crystal, symmetry, case, functional, calculated E_g [eV], measured
wurtzite SeZn, #186, "(11-20) biaxial strain, ε = +1%", evGW0@r2SCAN, 2.70, "SeZn (P63mc): band gap 2.87 eV (at 15 K, by transmission spectroscopy, on a single crystal)"
CaPbTe2, #166, -, HISS, 2.24, -
Cs2RbBi3Te2SSe3, P1, -, HSE, 1.59, -
BaI6K2Sn, #146, -, HSE, 3.62, -